{"formula": "HfTiSi4", "sg": "#38", "xc": "PBE", "V/N [Å^3/atom]": 15.5}
{"formula": "BN", "sg": "P-6m2", "case": "-1.6% biaxial strain in the (0001) plane", "xc": "r2SCAN+rVV10", "V/N [Å^3/atom]": 8.5, "expt.": "unstrained BN (F-43m): volume 5.91 Å³/atom (diffraction)"}
{"formula": "Al2TaNbO8", "sg": "#8", "case": "-2.4% biaxial strain in the (010) plane", "xc": "SevenNet-l3i5 (machine-learned potential)", "V/N [Å^3/atom]": 11.8}
{"formula": "MgS", "sg": "P63mc", "xc": "PBE", "V/N [Å^3/atom]": 23.0, "expt.": "MgS (Fm-3m): volume 17.61 Å³/atom (diffraction)"}